First-principles data

- 1T-NbTe2, uniaxial strain ∥ [11-20]: -0.8%: HSE06+D3(BJ) average volume per atom 24.0 Å^3/atom; vs experiment: unstrained NbTe2 (C2/m): volume = 26.20 Å³/atom (diffraction)
- Ni2Mn [P21/m]: r2SCAN (remark: doubtful: the cell isn't fully relaxed) average volume per atom 11.4 Å^3/atom
- ZnHgBeS3 [Imm2]: HSE06 calculated E_g^dir 2.357 eV, median optical excitation energy 7.182 eV
- GaAlCo4Nb2 [I-4m2]: PBEsol density of electronic states g(E) within roughly 0.4 eV on either side of the Fermi level 0.763 states/eV per atom, energy per atom referenced to the P4/mmm-ordered phase with 100% unlike pairs 103.4 meV per atom
- Pt8Nb3Hf [Immm]: AM05 density of electronic states g(E) within roughly 0.4 eV on either side of the Fermi level 0.420 states/eV per atom
- Mg2AsN3 [Cmc21], strained +2.25% in shear between [100] and [001]: HSE06 average nearest-neighbor distance 1.872 Å, shortest As–neighbor distance in the first coordination shell 1.754 Å, distance from As to its farthest first-shell neighbor 1.851 Å
- H2TeAsF5 [P21]: GW (G0W0 from PBE) (remark: doubtful: the cells may differ in a second way, such as a distortion that only some of them made, so their differences needn't come from the stated change) calculated E_g^dir 6.134 eV
- p-chloranil (C6Cl4O2), +1.5% equibiaxial strain in (001), other strain components zero: GW (G0W0 from r2SCAN) calculated energy gap 4.32 eV
- InAs [P-6m2]: PBEsol (remark: doubtful) Fermi-surface average of v_F 9.778 10⁵ m/s
- Pt2ZrLi [P4/mmm]: TM density of electronic states g(E) within roughly 0.2 eV on either side of the Fermi level 0.341 states/eV per atom, Fermi-surface average of v_F 6.058 10⁵ m/s
- Zn3AgPt4 [I4/mmm], lattice fixed to that of Pt4CuZn3: r2SCAN calculated energy gap 0.00 eV
- CHCl3 [P63], external pressure of 8 GPa: rVV10 (remark: doubtful) harmonic average of the effective mass of holes over crystal directions 2.358 mₑ
- rock-salt CdS, external pressure of 5 GPa: r2SCAN calculated E_g^dir 2.725 eV; vs experiment: CdS (wurtzite, P63mc) at ambient pressure: band gap = 2.42 eV (at Γ)
- Sn2TiS2Te2Se2 [C2/m], -1% biaxial strain parallel to (100): rev-vdW-DF2 average volume per atom 25.8 Å^3/atom
- ULi4O5 [I4/m]: rev-vdW-DF2 average volume per atom 10.0 Å^3/atom
- GaSr2Se4 [P21/c]: PET-OMat-S (machine-learned potential) minimum optical phonon frequency ω_min at the Γ point (imaginary modes negative) 21.69 1/cm
- CuHg2GaTe4 [I-4]: PBEsol bulk elastic modulus 48 GPa
- SnInPd4Mn2 [R-3m], alternating spin-up and spin-down (10-10) planes: BEEF-vdW average volume per atom 17.0 Å^3/atom
- RbNaMoF6 [P312]: PBEsol average volume per atom 18.7 Å^3/atom
- rock-salt CuH: PET-OMat-S (machine-learned potential) average volume per atom 7.4 Å^3/atom; vs experiment: CuH (P63mc): volume = 8.36 Å³/atom (diffraction)
- KCN [Cc], external pressure of 2 GPa: PBEsol+D3(BJ)-ATM average volume per atom 19.3 Å^3/atom
- CuZr2Hf [P4/mmm]: PET-OMat-S (machine-learned potential) bulk elastic modulus 105 GPa
- As3Te2S2 [C2/m]: r2SCAN ΔE_f 0.10 eV/atom
- Zn3MgS4 [R3m]: vdW-DF-cx calculated energy gap 2.37 eV; vs experiment: Zn0.75Mg0.25S (alloy, P63mc): band gap = 3.95 eV (film, 300 K, optical transmission)